β-Si3N4 (P63/m), started as P63/m
functional: GFN1-xTB (tight binding)
volume per atom: 11 A^3/atom
experimental value: volume 10.39 Å³/atom (200 K, diffraction)